Calculated properties

| Crystal | Space group | Case | lab value | Theory | Result |
|---|---|---|---|---|---|
| K3Ag3As2 | R-3m | - | - | HSE06 hybrid DFT | computed band gap 1.64 eV |
| KNa4In2 | Pmmn, no. 59 | - | - | r2SCAN+rVV10 | formation energy -0.10 eV per atom |
| RaGa2Ge2 | I4/mmm, no. 139 | - | - | r2SCAN+rVV10 | formation energy -0.36 eV per atom |
| LiPt2Cu | Imma | - | - | r2SCAN meta-GGA | volume 13.8 Å³ per atom |
| RbBiS2 | R-3m, no. 166 | - | - | PBEsol, with HSE06's band energies | hole mobility in the basal plane, where the crystal is tetragonal, trigonal or hexagonal 6 cm²/(V s); acoustic phonons' share of the holes' resistance, to the nearest 5% 0.0 % |
| Au2CdIn2 | P63/mmc, no. 194 | - | - | r2SCAN meta-GGA | formation energy -0.25 eV per atom |
| rock-salt RbF | Fm-3m | - | band gap = 10.3 eV (rock salt, mostly low-temperature values), density = 3.74 g/cm³ (rock-salt) | PBE0 | computed least direct gap 8.41 eV; density 3.77 g/cm³ |
| Mo2CuAl5 | P-4m2 | - | - | PBEsol, quasi-harmonic to first order | mean linear thermal expansion at 300 K by PBEsol 8.9 10⁻⁶/K; mean linear thermal expansion from 300 to 1000 K by PBEsol 9.8 10⁻⁶/K; mean Grüneisen parameter at 300 K by PBEsol 1.61; thermal pressure coefficient at 300 K by PBEsol 4.06 MPa/K |
| RbK2P | Fm-3m, no. 225 | temperature: 600, carriers: holes, doping: 21 | - | phonons at Γ and the response to a field (r2SCAN+rVV10) | static permittivity, as AMSET was given it 14.4; polar phonon's effective energy 22 meV |
| TiFeGe | P-62m, no. 189 | - | - | r2SCAN meta-GGA | spin polarisation of the current 0.0 %; lowest plasma frequency of any direction 1.71 eV; highest plasma frequency of any direction 2.71 eV; resistivity times mean free path 25.5 10⁻¹⁶ Ω m²; resistivity times mean free path, along the best axis 16.6 10⁻¹⁶ Ω m²; resistivity times mean free path, along the worst axis 35.0 10⁻¹⁶ Ω m² |
| Pd2InSb | Fm-3m, no. 225 | - | - | r2SCAN meta-GGA | net magnetic moment 0.00 μB per atom |
| RbAu(IO3)4 | P1 | - | RbAu(IO3)4 (C2): band gap = 2.5 eV | HSE06 hybrid DFT | computed band gap 3.57 eV |